- Si6Ge3CSn2 [Cm]: RPBE (remark: doubtful: it includes the strain energy of another functional's geometry) formation energy from the elements 0.29 eV per atom
- orthorhombic cadmium tin oxide CdSn₅O₆ [Pmm2], N-for-O substitution (N_O) (site 2 of 4), 8.33% N: r2SCAN+D3(BJ) average DOS within approximately ±0.4 eV of the Fermi level 0.082 states/eV per atom
- tetragonal Nb-Ru-Al compound NbRuAl₂ [I4̄m2], Cu-for-Ru substitution (Cu_Ru), 1 in 8: PBEsol unit-cell parameter a 3.909 angstrom, unit-cell parameter c 7.829 angstrom, ⟨d⟩ from the doped site to its 12 NNs 2.759 angstrom, atomic volume change ΔΩ/Ω0 0.130 %
- 2H-SiC [P63mc], (10-10) surface, 10.7 Å film, hydrogen-capped: PET-OMat-S (machine-learned potential) γ (relative to bulk and molecular H₂) -0.155 J m⁻²
- hexagonal tungsten molybdenum nitride WMoN₂(112̄0) slab [P6₃/mmc], 4.3 Å film: PBE surface energy γ 2.41 J m⁻²
- trigonal Se3 Te1 W2 [P3m1], P-for-Te substitution (P_Te), 1 in 4: PBE (remark: doubtful: the moment doesn't fit the electron count, so bands are partly filled on this k-mesh) computed largest gap near EF 0.623 eV, computed electronic gap between occupied and empty levels 0.000 eV
- WHfS2Se2 [P3m1], neutral S-on-Se antisite (next to 3 W), 24-atom cell, from the pure elements: LDA (remark: doubtful: it includes the strain energy of another functional's geometry) defect formation enthalpy ΔHf -0.68 eV
- β-HgS(110) slab [F4̄3m], 16.6 Å film: LDA electron affinity 5.56 eV
- orthorhombic Fe-Mn-Pt-Ni compound Fe₂MnPtNi₄ [Pmm2]: PBEsol magnetic moment 1.44 μB per atom
- cubic S1 Se3 Sr4 [Pm3̄m]: LDA polycrystalline longitudinal elastic wave velocity vl 4.566 km/s, polycrystalline transverse sound velocity 2.671 km/s, Debye temperature from elastic constants 290.0 K
- titanium nitride TiN, (110)-oriented surface, 7.4 Å film: PBEsol mean nearest-neighbor separation 2.014 angstrom, extent of the slab's atomic coordinates along the surface normal 5.894 angstrom, minimum atomic pair distance r_min 1.970 angstrom
- Hf1 S6 Se2 Sn3, 2D sheet: WC electron affinity 5.84 eV
- trigonal magnesium cadmium sulfide MgCdS₂(112̄0) slab [P3m1], 4.1 Å film: PET-OMat-S (machine-learned potential) surface energy γ 0.36 J m⁻²
- VOCl [Pmmn], Se substituting for Cl, under +1.5% of biaxial strain in the (001) plane, 25% Se: vdW-DF-C09 computed electronic gap between occupied and empty levels 0.000 eV
- rhombohedral indium gallium aluminum phosphide InGaAl₂P₄ [R3m], Cd-for-Al substitution (Cd_Al) (site 1 of 2), 1 in 8: r2SCAN (remark: doubtful: the moment doesn't fit the electron count, so bands are partly filled on this k-mesh) total spin moment ms of the cell 0.501 μB, maximum local spin moment 0.055 μB
- monoclinic zinc tin oxide ZnSnO₃ [P2/c], Al-for-Sn substitution (Al_Sn), 25% Al: HSEsol computed largest gap near EF 1.552 eV, computed electronic gap between occupied and empty levels 0.000 eV; vs experiment: undoped ZnSnO3 (R-3): band gap 3.7 eV (powder, optical absorption)
- NaBiSe2 [R3m], (11-20) surface, 9.8 Å film: r2SCAN+D3(BJ) (remark: doubtful: it includes the strain energy of another functional's geometry) surface energy γ 0.14 J m⁻²
- trigonal S1 Se1 Zn2 [P3m1], neutral S vacancy (V_S) (site 2 of 2), 32-atom cell: r2SCAN avg. 1NN radial relaxation around the defect (+ outward, − inward) -0.095 angstrom, maximum change in position of a host atom 0.723 angstrom
- monoclinic cobalt nickel silicide CoNiSi₂ [P2₁]: revPBE (remark: doubtful: it includes the strain energy of another functional's geometry) formation energy from the elements -0.48 eV per atom
- monoclinic Hf3 N4 O6 Zr3 [Cm], C-for-N substitution (C_N) (site 4 of 4), 12.5% C: PBEsol total spin moment ms of the cell 1 μB, maximum local spin moment 0.398 μB
- SnGeTe2 [P4/mmm], (110) surface, 12.2 Å film: PET-MAD-S 1.6 (machine-learned potential) surface energy γ 0.12 J m⁻²
- Cu, film, in (001) orientation,, about 11 Å thick, with Al for the outermost Cu: PBE average DOS within approximately ±0.2 eV of the Fermi level 0.444 states/eV per atom
- Bi4Sb2Se9, sheet: PBE+D3(BJ) ionisation energy 5.60 eV
- trigonal C2 Cr1 Mo3 N2(112̄0) slab [P3̄m1], 5.7 Å film: PBEsol (remark: doubtful) computed band gap Eg 0.00 eV
- monoclinic Ge1 Ni2 Si1(001) slab [P2₁], 14.1 Å film: PBE electron work function 4.49 eV
- monoclinic CoGe [C2/m], (100) surface, 5.8 Å film: optB86b-vdW electron work function 4.61 eV
- cubic Ta-Nb compound TaNb [Pm3̄m]: PET-OMAD-S (machine-learned potential) shear modulus (VRH average) 20.14 GPa, VRH-averaged elastic modulus E 57.98 GPa, ΔH_mix from the Im3̄m end members Ta and Nb 2.624 meV atom⁻¹, Poisson's ratio from the Hill-averaged bulk and shear moduli 0.440, polycrystalline longitudinal elastic wave velocity vl 3.800 km/s, polycrystalline transverse sound velocity 1.249 km/s
- cubic aluminum gallium arsenide Al₃GaAs₄ [Pm3̄m]: PET-MAD-S 1.6 (machine-learned potential) shear modulus (VRH average) 45.52 GPa, VRH-averaged elastic modulus E 116.0 GPa, energy of mixing ΔE_mix (reference states: AlAs and GaAs, both in space group Fm3̄m) 1.237 meV atom⁻¹
- Ni4GeSi [Pmn21], (100) surface, 5.6 Å film: PBEsol surface energy γ 2.06 J m⁻²
- monoclinic hafnium zirconium molybdenum carbide HfZrMo₂C₄ [C2/m]: PBEsol formation energy from the elements -0.52 eV per atom
- monoclinic manganese iron boride MnFeB₈(110) slab [P2/m], 5.0 Å film: PBE mean nearest-neighbor separation 1.720 angstrom, extent of the slab's atomic coordinates along the surface normal 3.571 angstrom, minimum atomic pair distance r_min 1.626 angstrom
- 2H-WSSe, neutral antisite S on the W sublattice (S_W), 24-atom cell: r2SCAN+rVV10 (remark: doubtful: the moment doesn't fit the electron count, so bands are partly filled on this k-mesh) total spin moment ms of the cell 0.500 μB, maximum local spin moment 0.061 μB